DFT results

Crystal  Symmetry  System  Theory  Remark  Result  measured
Mg2As2O7  No. 5  no spin  r²SCAN  -  cell volume per atom 11.8 Å^3/atom  Mg2As2O7 (C2/m): volume = 11.77 Å³/atom (diffraction)
orthorhombic Ba2SiO4  -  -  r²SCAN  -  εs 16.0  -
AgNaO2  No. 63  -  r²SCAN with independent particles and HSE06's gap, where absorption reaches 1 per μm  by direct transitions alone, 0.79 eV above the indirect gap  photon energy at which the absorption coefficient reaches 1 μm⁻¹ 2.93 eV  -
CsI3Cl2  Amm2  -  r²SCAN, of the electrons alone, at long wavelengths  -  birefringence Δn 0.682; refr. index 1.998  -
ScNbCo2Bi2  I-42d  -  r²SCAN+rVV10, averaged at 300 K  -  average hole effective mass 1.89 m_e  -
TlAuZrTe3  Cmc21  -  r²SCAN  -  calculated density 7.99 g/cm^3; energy above the convex hull of competing phases 20 meV per atom; cohesive energy Ec 3.65 eV per atom  -
Al6Sr4O12Te  No. 217  -  r²SCAN with independent particles and HSE06's gap, at 589 nm  -  birefringence at 589 nm (if below the direct band gap) 0.000; index of refraction at λ = 589 nm (if hν is below the direct bandgap) 1.77  -
double perovskite BiKCs2F6  -  -  r²SCAN+rVV10  -  formation enthalpy -2.89 eV per atom  -
Au2K  No. 227  -  r²SCAN  -  cell volume per atom 22.4 Å^3/atom  Au2K (P63/mmc): volume = 22.34 Å³/atom (diffraction)
rocksaline WMgN2  -  -  r²SCAN  -  formation enthalpy -1.07 eV per atom  -
RbSrHfF7  Cmcm  -  r²SCAN  -  formation enthalpy -3.96 eV per atom  -
ZrTa2Tc3  P-3m1  -  r²SCAN  -  cell volume per atom 16.4 Å^3/atom  -
LiKS  No. 129  -  AMSET (r²SCAN's bands fitted to HSE06's, with spin-orbit coupling)  -  AMSET thermopower at 300 K for 10¹⁹ cm⁻³ hole doping 409 μV K⁻¹; AMSET electrical conductivity at 300 K for a hole concentration of 10¹⁹ cm⁻³ 8 S/cm; AMSET hole mobility along the second-best axis at 300 K 6 cm²/(V s); inverse hole lifetime due to polar phonons in the impurity-free crystal at 300 K 249.3 per ps; fraction of hole scattering due to polar phonons in the pure crystal at 300 K 97 %  -
NaAlWO5  Cc  -  r²SCAN  -  calculated density 5.22 g/cm^3; energy above the convex hull of competing phases 22 meV per atom; cohesive energy Ec 5.97 eV per atom  -
CdAgLaAs2  No. 156  -  a fit to the RPA's screening (on r²SCAN's bands)  -  screening parameter μ 1.27 Å⁻¹  -
Pt6VSc  No. 225  -  r²SCAN  -  calculated density 17.24 g/cm^3; energy above the convex hull of competing phases 8 meV per atom; cohesive energy Ec 6.16 eV per atom; Fermi-level density of states 0.83 per eV per atom  -
Tl2NaF3  No. 139  -  r²SCAN  -  cell volume per atom 19.0 Å^3/atom  -
GaBF4  No. 60  -  G0W0 with the Bethe-Salpeter equation (from r²SCAN)  estimated for the indirect exciton, with the direct one at 7.37 eV  computed optical energy gap from BSE on top of G0W0 7.23 eV  -
ReSeS  No. 2  -  r²SCAN+rVV10, averaged at 300 K  -  average hole effective mass 1.21 m_e  -
ThSiS  No. 129  -  PBEsol, harmonic  -  PBEsol frequency of the lowest zone-center optical mode (imaginary given as negative) -69 1/cm; PBEsol wavenumber of the highest mode at q = 0 with no LO-TO correction 291 1/cm; lowest cell-doubling zone-boundary phonon frequency from PBEsol (imaginary frequencies given as negative) -68 1/cm; PBEsol minimum phonon frequency ω_min (negative if imaginary, otherwise set to 0) -69 1/cm; highest phonon frequency calculated with PBEsol 304 1/cm  -
calcite-type ZnCO3  -  -  HSE  -  computed E_gap 5.83 eV  -
YPtAl  Pnma  -  r²SCAN  -  magnetic moment 0.00 Bohr magnetons per atom  -
MgPb2TeO6  No. 146  -  r²SCAN  -  formation enthalpy -1.62 eV per atom  -
TlTi2C MAX phase  -  -  r²SCAN  -  intrinsic resistivity at 300 K 12.2 μΩ·cm  -
KAsS2  C2/c  -  HSE  -  computed direct gap Eg^dir 2.61 eV  -
Ag2TmAsS4  No. 3  -  r²SCAN  -  calculated density 5.78 g/cm^3; energy above the convex hull of competing phases 54 meV per atom  -
NiK2Se2  No. 71  -  r²SCAN+rVV10  -  εs 8.7  -
AuLa3  No. 123  -  r²SCAN  -  maximum local magnetic moment 0.30 Bohr magnetons; Js 0.11 T; absolute spin polarisation at the Fermi level 17 %; min(E_non-FM) − EFM 8 meV per magnetic atom  -
MoZnCa2N4  No. 82  -  HSE  -  computed direct gap Eg^dir 3.79 eV  -
Al2Ni2Ge  No. 164  -  r²SCAN  -  degree of current spin polarization (negative when minority-spin dominated) 0.0 %  -
Y2Se3Br  No. 71  -  r²SCAN  or more  electron effective mass in the heaviest direction 50 m_e; hole effective mass in the heaviest direction 50 m_e  -
LaZn2Si2  I4/mmm  -  GGA-PBEsol  -  cell volume per atom 18.1 Å^3/atom  -